Compound; Symmetry; System; Functional; Electron work function [eV]; measured
cobalt (Co); -; (001)-oriented film, approximately 10 Å thick; rVV10; 4.94; -
(010) Ag2 Au3 In3 Pd4 surface; #44; 6.3-Å-thick slab; r²SCAN; 4.41; -
ThCr2Si2-type BaRh2As2; I4/mmm; (101) surface, 7.7 Å film; GGA-PBEsol; 3.81; -
(0001) hexagonal tantalum disilicide surface; -; 4.4-Å-thick slab; GGA-PBE; 4.52; TaSi2 (P6422): work function 4.75 eV
(11-20) C1 Ge2 Si1 surface; #156; 5.3-Å-thick slab; DFT-LDA; 5.10; -
(110) Ge1 Mo1 Si1 surface; #107; 11.6-Å-thick slab; GGA-PBE; 4.20; -
(001) alpha-molybdenum digermanide surface; -; 12.8-Å-thick slab; GGA-PBE; 4.00; -
MoReSe4; Cm; sheet, 2 layers; rev-vdW-DF2; 4.47; -
(11-20) AlB2-type vanadium diboride surface; #191; 7.5-Å-thick slab; GGA-PBE; 5.19; VB2 (P6/mmm): work function 3.95 eV (Richardson work function, thermionic emission)
(110) fluorite-type titanium dihydride surface; -; 6.2-Å-thick slab; BLYP; 2.98; -
(110) Mo2 Ta1 W1 surface; #225; 4.5-Å-thick slab; GGA-PBEsol; 4.55; -
Nb3 Se8 Sn1; -; 2D form; GGA-PBEsol; 5.13; -
nickel monoaluminide (NiAl); -; (110)-oriented film, approx. thickness 12 Å, Cu instead of the outermost Al; AM05; 4.81; -
iron(II) chromate (FeCrO4); -; 2D form; GGA-PBEsol; 7.04; -
NbW2Si6; C2/m; (110) surface, 8.6 Å film; GGA-PBEsol; 4.80; -
(110) NaCl-type tin monoselenide surface; -; 10.5-Å-thick slab; WC; 4.02; SnSe (Pnma): work function 3.9 eV